crystal; space group; theory; remark; r²SCAN+rVV10 κ_l,avg at room temperature [W/(m·K)]; minimum over directions of the lattice thermal conductivity κ_l at room temperature from r2SCAN Boltzmann transport [W/(m·K)]; r2SCAN Boltzmann-transport lattice thermal conductivity anisotropy (highest/lowest direction) at room temperature; experiment
GeSe; Cmcm; Boltzmann equation in r2SCAN+D4; without scattering by electrons; 5.5; 0.77; 11.73; GeSe (Pnma): thermal conductivity = 1.57 W/(m K) (polycrystal, 94% dense, 300 K, laser flash)